Computed values

* Mg2CdO3 (P-3m1), -1.6% biaxial strain parallel to (10-10): GGA-PBEsol (remark: without LO-TO splitting) maximum zone-center phonon frequency (no LO-TO splitting) 593 cm⁻¹
* HfZrTiTeSe5 (P1), on the lattice of HfZrTiTeS5: rVV10 electronic DOS in a window of about ±0.2 eV centered on the Fermi energy 0.259 states/eV per atom
* Ag3AuSe2 (R32): GGA-PBEsol electron effective mass 0.34 m_e
* delafossite CuInO2 (R-3m), +1% uniaxial strain along [0001], other dimensions held: HSE06 hybrid DFT computed smallest direct gap 2.530 eV
* Ni2AuSi (P4/mmm), with the lattice vectors of Ni2AuGa: r2SCAN meta-GGA average band velocity magnitude at EF 3.369 10⁵ m/s, DOS spin polarization near EF 2.92 %, unscreened plasma energy averaged over polarisation directions 4.601 eV, intraband plasma energy for polarisation parallel to the basal plane 4.728 eV, ⟨ρλ⟩ (orientational average) 9.504 10⁻¹⁶ Ω m²
* SnTl2Se2O8 (R-3m): TM volume 15.8 Å³ per atom
* W10AgAu (C2/m), on the lattice of Ta10AgAu: GGA-PBEsol (remark: without LO-TO splitting) maximum zone-center phonon frequency (no LO-TO splitting) 178 cm⁻¹
* Mn2CoGe (F-43m), -3% biaxial strain in the (001) plane: HISS (remark: doubtful: the run may have ended in a false, metastable or unconverged electronic or spin state) total magnetic moment per atom 2.53 μB per atom; vs observed: unstrained Mn2CoGe (F-43m): saturation moment per atom 0.7475 μB (polycrystal, 5 K, SQUID)
* NaPt2Te3 (R-3m): HSE06 hybrid DFT lowest zone-center optical phonon frequency (negative if imaginary) 52.84 cm⁻¹
* V2Pd2C (R-3m): GGA-PBEsol in-plane ρ0 × λ (⊥ c) 5.672 10⁻¹⁶ Ω m², ρλ along the c-axis 16.38 10⁻¹⁶ Ω m², Voigt-Reuss-Hill Poisson ratio ν_VRH 0.329, polycrystalline longitudinal sound velocity 6.028 km s⁻¹, isotropic aggregate VS 3.045 km s⁻¹, θD from elastic constants 442.7 K
* MgSe (R3m), +1% uniaxial strain along [1-100]: SCAN+rVV10 volume 26.0 Å³ per atom
* Cd4Zn3S5Te2 (R3m), under 4.5 GPa pressure: Stillinger-Weber (force field) lowest zone-center optical phonon frequency (negative if imaginary) 32.43 cm⁻¹
* ScFeO3 (Amm2): CHGNet 0.3.0 (machine-learned potential) (remark: not the ground state; without LO-TO splitting) maximum zone-center phonon frequency (no LO-TO splitting) 569 cm⁻¹
* BaRh2Mg3 (P6/mmm): r2SCAN meta-GGA E_f -0.27 eV per atom
* La3Bi2Se (Immm): PET-OMAD-S (machine-learned potential) lowest zone-center optical phonon frequency (negative if imaginary) 30.47 cm⁻¹
* Na2AgCl3 (Immm), -1% biaxial strain parallel to (001): GGA-PBEsol lowest zone-center optical phonon frequency (negative if imaginary) 57.34 cm⁻¹
* TaRhRu2 (I-4m2): GGA-PBEsol room-temperature resistivity 18.3 μΩ-cm
* TiCuAl5 (P4/mmm): EAM (force field) (remark: doubtful: it relaxed to a cell whose proportions differ from the given one's by over 8%) compression modulus 75 GPa
* Cs2Na3LiAs2 (Pm): WC (remark: doubtful: the gap is so narrow that the bands may be inverted) electron effective mass 0.10 m_e
* BaCuAgO2 (C2/c): optB86b-vdW (remark: doubtful: it includes the strain energy of another functional's geometry) energy of mixing ΔE_mix (reference states: BaCu2O2 and BaAg2O2, both in space group I41/amd) -9.045 meV/atom
* Pt3Cd2Cu (P-3m1): OFR2 E_f -0.15 eV per atom
* MgCdSc8Zr2 (I4/mmm), -0.8% biaxial strain parallel to (110): SCAN+rVV10 electronic DOS in a window of about ±0.4 eV centered on the Fermi energy 1.321 states/eV per atom
* Mn2CoZn (P4mm), at 5 GPa: r2SCAN meta-GGA total magnetic moment per atom 2.05 μB per atom
* BeCd2Te3 (Cmc21): r2SCAN meta-GGA (remark: without LO-TO splitting) maximum zone-center phonon frequency (no LO-TO splitting) 434 cm⁻¹